Calculated properties

| Compound | Symmetry | Case | expt. | Functional | Result |
|---|---|---|---|---|---|
| GeSb2Se2Te2 | R3m | sheet, 1 layer | - | LDA (VWN) | calculated E_gap 0.48 eV |
| CaCo2As2 | I4/mmm | - | ordered moment 0.37 μB (for Co, 10 K, saturation magnetisation) | DFT-r2SCAN | density of states within about 0.2 eV of the Fermi energy 0.467 states/eV per atom; spin polarization near the Fermi level 12.34 %; largest single-site spin moment (m_max) 0.880 Bohr magnetons |